Simulation summary

TASK run on cubic CeAu2Mg [Fm-3m] finished: electronic density of states near the Fermi level (within about 0.2 eV) = 1.110 states/eV per atom, spin polarization near EF = 45.56 %, largest single-site spin moment (m_max) = 0.866 μ_B
DFT (r2SCAN) run on α-lead dioxide [Pbcn] (remark: without LO-TO splitting) finished: top zone-centre optical mode = 623 cm-1; vs measured: PbO2 (P42/mnm): highest zone-centre phonon = 653 cm⁻¹ (Raman)
DFT (LDA) run on orthorhombic ordered Hf0.5Ti0.5RuO4 [Cmmm] finished: atomic volume = 11 Å³/atom
hybrid DFT (HSE06) run on In4GaP2As3 [R3m] finished: calculated electronic band gap = 0.6 eV
SCAN run on rhombohedral ordered In0.25Al0.75As0.25Sb0.75 [R3m] finished: directionally averaged hole effective mass (harmonic mean) = 0.166 m0
PET-OMAD-S (machine-learned potential) run on La2Ge2Te [R-3m] finished: VRH shear modulus G = 15.93 GPa, Young's modulus E in the Hill approximation = 43.78 GPa, c11 = 77.80 GPa, c12 = 52.19 GPa, c13 = 43.72 GPa, c33 = 88.03 GPa
LAK run on TiPdSi [P63mc] finished: heat of formation = -0.6 eV per atom
PBEsol+DMFT run on Mn3Pt [Pm-3m] finished: calculated electronic band gap = 0.0 eV; vs measured: Mn3Pt (cubic L1_2, Pm-3m): band gap = 0 eV (metallic, no gap)
DFT (PBEsol) run on Sr2Al2O5 [C2/m] (remark: doubtful) finished: directionally averaged hole effective mass (harmonic mean) = 2.126 m0
DFT (PBEsol) run on tetragonal GaAl2As2Bi [I-4m2] finished: heat of formation = -0.2 eV per atom
DFT (PBEsol) run on La3SnO [Pm-3m] finished: intraband plasma frequency ωp (isotropic average) = 4.799 eV, direction-averaged ρλ = 10.77 10⁻¹⁶ Ω m², Voigt-Reuss-Hill Poisson ratio ν_VRH = 0.283, longitudinal sound speed in the polycrystalline material = 4.209 km/s, polycrystalline shear wave velocity = 2.316 km/s, Debye temperature derived from elastic moduli = 263.4 K
r²SCAN+SOC run on trigonal PtTeSe [P3m1] finished: electronic density of states near the Fermi level (within about 0.2 eV) = 0.271 states/eV per atom, mean magnitude of the group velocity on the Fermi surface = 4.349 10⁵ m/s
PET-MAD-S 1.6 (machine-learned potential) run on LaLuS2F2 [C2/m] finished: B0 = 94 GPa
hybrid DFT (HSE06) run on tetragonal Sr2Se3 [I41md], under 1 GPa pressure finished: atomic volume = 28 Å³/atom
PBEsol on HSE06 bands + SOC run on tetragonal ordered Mg0.75Zn0.25O [P4/mmm], uniaxial strain ε = -1.5% along [100] finished: electron mobility averaged over all directions at 300 K = 252.3 cm²/(V s), longitudinal electron mobility (parallel to stress, 300 K) = 265.1 cm²/(V s), mean electron mobility transverse to the applied stress at 300 K = 245.9 cm²/(V s)
DFT (PBEsol) run on rhombohedral ordered In0.5Al0.5Sb [R3m] finished: calculated direct band gap = 0.407 eV
hybrid DFT (HSE06) run on tetragonal MgLaRu2Ge2 [P4mm] finished: electronic density of states near the Fermi level (within about 0.2 eV) = 0.293 states/eV per atom
DFT (PBEsol) run on orthorhombic ordered Zr0.5Ti1.5Pd [Amm2] finished: heat of formation = -0.4 eV per atom
PBEsol+DMFT run on orthorhombic Ba2CuO3 [Immm], uniaxial strain ε = -1% along [001] finished: maximum dynamically screened moment of a d shell in the paramagnetic state = 0.052 μ_B, instantaneous d-shell moment (maximum over sites) = 0.689 μ_B, quasi-particle mass in units of the bare band mass = 1.194
DFT (r2SCAN) run on half-Heusler ZrCoAs, biaxially strained by +2.4% in the (001) plane (remark: without LO-TO splitting) finished: top zone-centre optical mode = 251 cm-1
optB88-vdW run on rhombohedral NbV2C2 [R-3m] finished: electronic density of states near the Fermi level (within about 0.2 eV) = 0.528 states/eV per atom
hybrid DFT (HSE06) run on orthorhombic BaCaBeSb2 [Cmc21], under 2 GPa pressure finished: calculated direct band gap = 0.722 eV
vdW-DF3-opt2 run on tetragonal Ca2ZnNSb [P4/mmm] (remark: without LO-TO splitting) finished: top zone-centre optical mode = 487 cm-1
DFT (PBEsol) run on rhombohedral YPdZn4 [R3m] (remark: without LO-TO splitting) finished: top zone-centre optical mode = 278 cm-1
HSE06+D3(BJ) run on trigonal ordered Hf0.5Zr0.5S2 [P-3m1], ε_biax = +2.25% in the (0001) plane, all other strains zero finished: calculated direct band gap = 2.310 eV
hybrid DFT (HSE06) run on tetragonal AuIn3As2Te2 [P-4m2] finished: calculated direct band gap = 0.155 eV
DFT (LDA) run on wurtzite gallium phosphide [P63mc], biaxially strained by +0.75% in the (10-10) plane finished: energy relative to the unstrained structure = 1.353 meV per atom, direction-averaged in-plane stress σip (positive for tension) = 1.448 GPa
SevenNet-0 (machine-learned potential) run on Sr2CuInO3S [P4/nmm], +1.6% biaxial strain in the (001) plane (remark: without LO-TO splitting) finished: top zone-centre optical mode = 572 cm-1
HSE06+BSE run on Na3TaS4 [P-43m] finished: Eb (lowest direct exciton) = 2.632 eV, spectral position of the lowest-energy bright exciton = 1.856 eV
BEEF-vdW run on Cs2Pb2I2Cl3Br [Amm2] finished: directionally averaged hole effective mass (harmonic mean) = 0.287 m0
DFT (r2SCAN) run on CdMgSSe [P-4m2] finished: atomic volume = 26 Å³/atom
rev-vdW-DF2 run on orthorhombic BaSeS [Cmcm] finished: effective mass of electrons = 0.73 m0